DFT results

According to DFT-PBEsol, MgHgZnTe3 [C2221] has a mean electron effective mass of 0.08 m_e.
At the vdW-DF-C09 level, SnSi4C5 [P3m1] shows a hole mass (harmonic mean over directions) of 0.575 m_e.
At the DFT-PBEsol level, CdHgZnS3 [P3m1] ((0001) plane strained biaxially by -1.2%) shows a lowest optical phonon at the zone centre (negative if imaginary) of 28.09 cm⁻¹.
At the rigid-ion Morse (force field) level, BaSrZr2O6 [P4/mmm] (+4.5% shear strain between [100] and [001]) shows an energy relative to the unstrained cell of 6.987 meV/atom and a shear stress of 3.423 GPa.
According to SevenNet-l3i5 (machine-learned potential), HfGeO4 [Cmmm] ((001) plane strained biaxially by -3%) has a volume of 11 Å³/atom. Experimentally, unstrained HfGeO4 (I41/a) has a volume of 10.34 Å³/atom (diffraction).
According to AM05, Mn3InC [Pm-3m] (spins ferromagnetic) has a formation energy of 0.0 eV/atom.
According to DFT-PBEsol, CdMgZn2Se4 [P-42m] (+1.6% biaxial strain in the (110) plane) has a hole mass (harmonic mean over directions) of 0.247 m_e.
At the DFT (LDA) level, Ti3NiO6 [R3] (remark: doubtful: the gap is so narrow that the bands may be crossed or inverted) shows a computed smallest direct gap of 0.166 eV.
At the DFT-r2SCAN level, Li2VNbO6 [R-3] shows a computed band gap of 1.5 eV.
According to DFT-PBE, an atomically thin sheet of WS2 (under an in-plane biaxial strain of +2%) has an energy relative to the unstrained cell of 10.38 meV/atom and a mean in-plane stress, positive in tension of 2.613 N/m.
According to DFT-PBEsol, R8 Ge [R-3] has a density of 5.892 g/cm³, a mean distance to the nearest neighbour of 2.479 Å, a lattice constant a of 9.847 Å, a lattice constant c of 5.850 Å and a shortest distance from Ge to another atom of 2.479 Å. Measurements on Ge (diamond, Fd-3m) find a density of 5.35 g/cm³ (293 K).
At the DFT (LDA) level, GeBi2In2Te7 [P-3m1] (remark: doubtful: it includes the strain energy of another functional's geometry) shows a formation energy of -0.2 eV/atom.